DFT results

MACE-MPA-0 (machine-learned potential) predicts that CaPbTi<sub>2</sub>O<sub>6</sub> (Pmm2, orthorhombic) has a heat of formation of -2.9 eV per atom.
LDA predicts that Sn5GeSi4 (Imm2) has a heat of formation of 0.1 eV per atom.
PBE gives Ba<sub>3</sub>W<sub>2</sub>O<sub>9</sub> (R-3c, rhombohedral) (remark: doubtful: it includes the strain energy of another functional's geometry) a heat of formation of -2.6 eV per atom.
r²SCAN+D3(BJ) predicts that NbW<sub>3</sub>S<sub>2</sub>Se<sub>6</sub> (P3m1, trigonal) has a heat of formation of -0.8 eV per atom.
PBEsol gives Li<sub>4</sub>Cd<sub>2</sub>SiGeO<sub>8</sub> (Pm, monoclinic) a heat of formation of -2.0 eV per atom.
PBE gives Pt<sub>3</sub>NiGe<sub>2</sub>Si<sub>2</sub> (Pm, monoclinic) a heat of formation of -0.5 eV per atom.
LDA predicts that SnMoSe<sub>4</sub> (P-6m2, hexagonal) (remark: doubtful: it includes the strain energy of another functional's geometry) has a heat of formation of -0.3 eV per atom.
rVV10 predicts that NbReSe<sub>3</sub>Te (P3m1, trigonal) has a heat of formation of -0.3 eV per atom.
PET-MAD-S 1.6 (machine-learned potential) gives LaSc<sub>2</sub>Ga<sub>3</sub>N<sub>6</sub> (P3m1, trigonal) a heat of formation of -1.0 eV per atom.
PBEsol gives rutile tungsten dioxide (remark: doubtful: it includes the strain energy of another functional's geometry) a heat of formation of -1.9 eV per atom. Experimentally, WO2 (P21/c) has a formation enthalpy of -589.9 kJ/mol, or -2.038 eV/atom.
AM05 predicts that Zn3AsSb (Pm-3m) has a heat of formation of 0.4 eV per atom.
MACE-MPA-0 (machine-learned potential) predicts that Hf<sub>2</sub>Zr<sub>2</sub>SnSe<sub>10</sub> (R-3m, rhombohedral) (remark: doubtful: it relaxed to a cell whose proportions differ from the given one's by over 8%) has a heat of formation of -0.9 eV per atom.
PBE gives HfSn2Se6 (P-3m1) (remark: doubtful: it includes the strain energy of another functional's geometry) a heat of formation of -0.7 eV per atom.
PBE predicts that MnPtAgPb (P-43m, cubic) (remark: doubtful: it includes the strain energy of another functional's geometry) has a heat of formation of 0.1 eV per atom.
PBEsol+D3(BJ) predicts that Mg<sub>2</sub>Zn<sub>3</sub>O<sub>5</sub> (R3m, rhombohedral) (remark: doubtful: it includes the strain energy of another functional's geometry) has a heat of formation of -2.0 eV per atom.
WC gives CsCl-type titanium aluminide (remark: doubtful: it includes the strain energy of another functional's geometry) a heat of formation of -0.3 eV per atom. Measurements on TiAl (P4/mmm) find a formation enthalpy of -75 kJ/mol.